Computed values

indium monotelluride (No. 187)
functional: PET-OMat-S+D3(BJ) (machine-learned potential)
volume: 35.2 Å³/atom
experiment: InTe (Fm-3m): volume 29.22 Å³/atom (diffraction)

Hf (Im-3m)
functional: LDA (VWN)
density of states within about 0.2 eV of the Fermi level: 1.873 states/eV per atom

CsLuC2O6 (C2/c)
functional: DFT (PBEsol)
remark: without LO-TO splitting
highest zone-center phonon: 1518 cm-1

erniggliite (Tl₂As₂SnS₆)
functional: rev-vdW-DF2
theoretical band gap: 0.80 eV
experiment: optical gap 1.68 eV (at an unstated temperature, by diffuse reflectance)